formula, space group, case, experiment, theory, computed Eg [eV]
KNa2Sc3Se6, Cm, -, -, AM05, 1.27
rock-salt AlP, Fm-3m, -, AlP (phase not stated): band gap = 2.45 eV (approximate), r2SCAN-L, 0.00
Pd2Ag3, R-3m, -, -, HISS, 0.00
Hf2SnPtS8, C2/m, -, -, LC-ωPBE, 6.11
GaAl3N4, P3m1, +1.2% uniaxial strain along [0001], "Al0.75Ga0.25N (alloy, wurtzite, P63mc): band gap = 5.25 eV (film, 300 K, deep-UV photoluminescence)", GLLB-SC, 5.13
BaCu4As2, Cmmm, +2.4% biaxial strain in the (100) plane, -, LDA, 0.00
Cd3SSe2, Imm2, -, -, r2SCANh, 1.69
Bi3SbIn4O12, Pm, -, -, HSE06, 3.34